Calculated properties

vdW-DF-cx run on Pb₃HfTi₂O₉ (P-3m1) finished: calculated energy gap = 2.09 eV
GGA-PBE run on LiInS2 (P3m1) finished: softest optical mode frequency at q = 0 (negative if unstable) = 60.78 1/cm
GGA-PBEsol run on Pt2CoCu9 (P4/mmm) finished: volume = 12.0 Å³/atom
optB88-vdW run on 6H-ZnS (P63mc), started as P63mc (form 2) finished: volume = 20.0 Å³/atom; vs observed: ZnS (16-layer polytype, P63mc): volume = 19.78 Å³/atom (diffraction)
MACE-MPA-0 (machine-learned potential) run on CdCu₅O₆ (Cm) finished: Voigt–Reuss–Hill shear modulus = 15.70 GPa, Hill-averaged Young's modulus = 44.74 GPa
GGA-PBEsol run on BaGa₂As₂ (P2₁/c), pressurized to 4.5 GPa finished: volume = 23.1 Å³/atom; vs observed: BaGa2As2 (P21/c) at ambient pressure: volume = 25.62 Å³/atom (200 K, diffraction)
GGA-PBE run on Ti3VC2N2 (R-3m), -1.6% uniaxial strain along [0001] finished: average strain perpendicular to the loading direction = 0.393 %
MACE-MPA-0 (machine-learned potential) run on KLaHf₂O₆ (Fm-3m), pressurized to 9 GPa finished: volume = 13.3 Å³/atom
GGA-PBEsol run on Co₂PtCu₄ (R3m) finished: volume = 11.9 Å³/atom
GGA-PBE run on Ti3NiSi4 (Pmc21), +1% biaxial strain in the (001) plane finished: density of states within about 0.4 eV of the Fermi energy = 0.568 states/eV per atom, strain-induced change in total energy = 1.709 meV atom⁻¹, mean in-plane normal stress in the tension-positive convention = 1.934 GPa
GGA-PBEsol run on cubic vacancy-ordered double perovskite rubidium hexaiodotellurate(IV) finished: ΔEf = -0.99 eV per atom
GGA-PBE run on CoPdPt (P3m1) finished: Drude plasma energy ħω_p along the c axis = 5.362 eV, direction-averaged ρλ = 6.376 10⁻¹⁶ Ω m², basal-plane resistivity scaling figure of merit (ρ0λ) = 5.370 10⁻¹⁶ Ω m², ρλ along the c-axis = 10.19 10⁻¹⁶ Ω m²
GGA-PBE run on ordered Ge₁.₅Si₁.₅N₄ (R3), -0.5% (0001) biaxial strain finished: calculated minimum vertical band gap = 2.993 eV
HSE06@PBE run on MgSnO₂ (Pm), pressurized to 5 GPa finished: calculated energy gap = 1.77 eV
GGA-PBE run on cubic germanium(II) telluride finished: volume = 26.9 Å³/atom; vs observed: volume = 26.81 Å³/atom (diffraction)
B3LYP run on BaSrZr₂O₆ (P4/mmm) finished: calculated energy gap = 5.18 eV
GGA-PBE run on MgCdZn2O4 (Pm), +1.6% biaxial strain in the (001) plane, other dimensions held finished: average electron effective mass = 0.16 m0
optB88-vdW run on HfPtSi (F-43m) finished: elastic tensor component C44 = 77.60 GPa, isotropic Poisson ratio (VRH) = 0.328, polycrystalline longitudinal sound velocity = 4.576 km/s, transverse wave speed cT in a polycrystalline solid = 2.314 km/s, ΘD (elastic) = 289.7 K
PBE+D3(BJ) run on α-tin(II) oxide (P4/nmm), +1% (001) biaxial strain (remark: doubtful: the gap is so narrow that the bands may be crossed or inverted) finished: calculated energy gap = 0.13 eV; vs observed: unstrained SnO (P4/nmm): band gap = 0.7 eV (indirect, approximate)
PBEsol+D3(BJ) run on cubic CsO₄Cl finished: calculated minimum vertical band gap = 5.386 eV
GGA-PBEsol run on NbTaCSi (Pmm2) finished: calculated density = 9.163 g/cc, average distance from each atom to its closest neighbor = 2.345 Å, lattice constant a = 2.877 Å, b = 3.030 Å, cell length c = 6.526 Å, average distance from the Ta site to its 4 nearest neighbors = 2.217 Å
GGA-PBEsol run on ordered Sn₀.₅Si₀.₅O₂ (Cmmm), under biaxial strain of +1.5% in the (010) plane, other dimensions fixed finished: static dielectric constant ε0 = 13.8
PBE+D3(BJ) run on LiTa₂O₅ (Pmmn) finished: ΔEf = -2.59 eV per atom
PET-OMat-S (machine-learned potential) run on CoRh (Cmcm) (remark: not the ground state) finished: softest optical mode frequency at q = 0 (negative if unstable) = 126.6 1/cm